First-principles data

At the SevenNet-l3i5 (machine-learned potential) level, ReMoS4 [P-6m2, no. 187] (remark: doubtful: it includes the strain energy of another functional's geometry) shows a formation energy from the elements of -0.59 eV per atom.
According to PBE+D3(BJ), ordered AlSb0.5As0.5 [P-4m2, no. 115] has a softest optical mode frequency at q = 0 (negative if unstable) of 75.54 cm⁻¹.
At the DFT (PBE) level, ordered Cd0.5Zn0.5S [P-4m2, no. 115] (uniaxial [110] strain of +1%) shows a harmonic mean of the directional hole effective masses of 0.339 m_0.
At the DFT (PBE) level, GeZnO2 [Pmn2_1, no. 31] shows a formation energy from the elements of -1.14 eV per atom.
At the PET-OMat-S (machine-learned potential) level, Sn3Si7 [I-4m2] shows an atomic volume of 24.5 Å3/atom.
According to DFT-LDA, SiSSe [P3m1, no. 156] has a calculated smallest direct gap of 1.335 eV.
At the r2SCAN meta-GGA level, ZrHfN [Cmmm, no. 65] (uniaxial [010] strain of +2%) shows a density of states within about 0.2 eV of the Fermi energy of 0.422 states/eV per atom, a strain energy of 5.761 meV/atom and a uniaxial tensile stress (negative in compression) of 5.695 GPa.
At the rVV10 level, WMoO6 [Pmc21] (-0.5% uniaxial strain along [010]) shows an a of 3.750 Å, a lattice constant b of 3.856 Å, a length of lattice vector c of 14.22 Å, a crystal density of 6.071 g/cm^3, a mean distance to the closest neighbouring atom of 1.792 Å and a minimum first-shell coordination distance d_min of Mo of 1.685 Å.
According to DFT (PBEsol), ordered W0.25Mo0.75 [C2/m, no. 12] (-1.5% biaxial strain parallel to (010)) has an atomic volume of 15.2 Å3/atom.
According to MACE-MPA-0 (machine-learned potential), VHf2IrO8 [Cmm2, no. 35] has a G_VRH of 80.08 GPa, a Hill-averaged Young's modulus of 213.6 GPa, a VRH Poisson's ratio of 0.334, a speed of sound (longitudinal, polycrystalline) of 6.124 km/s, a S-wave velocity of the polycrystalline material of 3.060 km/s and a Θ_D (elastic) of 449.1 K.
According to GFN1-xTB (tight binding), karrooite (magnesium dititanate) (-2% biaxial strain parallel to (001)) has an atomic volume of 9.7 Å3/atom. In the lab, unstrained MgTi2O5 (Cmcm) shows a volume of 11.37 Å³/atom (diffraction).
At the rev-vdW-DF2 level, CrCuNI [R3m, no. 160] (at p = 2 GPa) (remark: not the ground state) shows a magnetic moment per atom of 0.79 μ_B/atom.
According to MACE-MPA-0 (machine-learned potential), PdNi3 [Fm-3m, no. 225] (at p = 2 GPa) has an atomic volume of 12.1 Å3/atom.
According to BLYP, B2 cobalt aluminide [Pm-3m, no. 221] (at p = 2.5 GPa) (remark: doubtful) has an avg. Fermi velocity v_F of 2.758 10⁵ m/s.
According to DFT (PBEsol), TiHf2O6 [I4/mmm, no. 139] (at p = 4 GPa) has an atomic volume of 10.0 Å3/atom.
According to PBE0, antifluorite magnesium stannide (at p = 4.5 GPa) has a calculated smallest direct gap of 3.140 eV. Experimentally, Mg2Sn (Fm-3m) at ambient pressure has a smallest direct gap of 1.2 eV.
According to PBEsol0, 1T-hafnium disulfide has a calculated smallest direct gap of 3.377 eV.
According to PET-OMat-S (machine-learned potential), Sn2AuCo2Cu [P-3m1, no. 164] (remark: without LO-TO splitting) has a highest Γ-point phonon frequency of 212 cm⁻¹.
According to PBE0@PBE, Sn2MgCd3O8 [Pm, no. 6] has a calculated smallest direct gap of 3.146 eV.
At the LAK level, InGaAl2Sb4 [P1] (P1 order with 54% unlike pairs) (remark: doubtful: it includes the strain energy of another functional's geometry) shows a ΔE relative to the Cm ordered structure (46% unlike pairs) of 0.245 meV/atom.
According to Vashishta (force field), cubic indium phosphide [F-43m, no. 216] (uniaxial [001] strain of +2.4%, laterally clamped) has a strain energy of 4.514 meV/atom and a uniaxial tensile stress (negative in compression) of 2.298 GPa.
At the PET-OMAD-S (machine-learned potential) level, Al2GaCaAs [P3m1, no. 156] (uniaxial [0001] strain of -2%) shows a strain energy of 1.615 meV/atom and a uniaxial tensile stress (negative in compression) of -1.195 GPa.
According to DFT (PBEsol), cotunnite (lead chloride) (uniaxial [100] strain of +0.8%) has a softest optical mode frequency at q = 0 (negative if unstable) of 23.04 cm⁻¹, a mean electronic dielectric constant ε_∞ of 5.176 and a long-wavelength index of refraction (isotropic average) of 2.275. When unstrained PbCl2 (Pnma) is measured, the electronic permittivity is 4.5 (square of refractive index) and the refractive index is 2.199 (298 K).
According to PBE+D3(BJ), W3NbSe6Te2 [Pm, no. 6] (uniaxial [010] strain of -0.8%) has an atomic volume of 21.1 Å3/atom.